First-principles data

GW (G0W0 from PBEsol) run on In₂SnF₄ in I4/mmm, no. 139, in the unit cell of In₂PbF₄ finished: theoretical band gap = 2.20 eV
PBE0 run on ordered Cs₀.₅Rb₀.₂₅K₀.₂₅CdSb in C2/m, no. 12 finished: theoretical band gap = 1.31 eV
B3LYP run on r-boron nitride in R3m, no. 160, at 3 GPa finished: theoretical band gap = 5.67 eV; vs observed: BN (3-layer polytype, R3m) at ambient pressure: optical gap 5.95 eV (8 K, micro-photoluminescence)
hybrid DFT (HSE06) run on rhombohedral perovskite LaCuO₃, (0001) plane strained biaxially by -0.5% finished: theoretical band gap = 0.00 eV
hybrid DFT (HSE06) run on ordered Ga₀.₂Al₀.₈N in I4/m, no. 87, uniaxial [100] strain of -3% finished: theoretical band gap = 4.74 eV
HSE06+D3(BJ) run on 2H-TaS2 in P63/mmc, +2.4% uniaxial strain along [1-100], other dimensions held finished: theoretical band gap = 0.00 eV
hybrid DFT (HSE06) run on MgAg2GeTe4 in Ama2 finished: theoretical band gap = 0.83 eV
hybrid DFT (HSE06) run on Sn2Zn2SeTe3 in P3m1 finished: theoretical band gap = 0.89 eV
hybrid DFT (HSE06) run on Hf3Au3Zn3Al2Ga in P-1 finished: theoretical band gap = 0.00 eV
DFT (r2SCAN) run on In₂Bi₃Sb in P6̄m2, no. 187 finished: theoretical band gap = 0.00 eV
HISS run on Co₂Ni₂Cu₃ in Imm2, no. 44, at 4 GPa finished: theoretical band gap = 0.00 eV
LAK run on CdInAlSe₄ in I4̄, no. 82 finished: theoretical band gap = 2.28 eV
hybrid DFT (HSE06) run on Pb₂RuTaO₆ in P4/mmm, no. 123, (110) plane strained biaxially by +2% finished: theoretical band gap = 0.00 eV
DFT (r2SCAN) run on ordered In₀.₄Ga₀.₂Al₀.₄As in I4̄m2, no. 119 finished: theoretical band gap = 1.02 eV
DFT-PBEsol run on ordered Cs₀.₅Li₀.₅Hg₂Bi in P3m1, no. 156 finished: theoretical band gap = 0.00 eV
GW (G0W0 from HSE06) run on Ag₂InF₅ in Cmcm, no. 63, (010) plane strained biaxially by -1% finished: theoretical band gap = 4.44 eV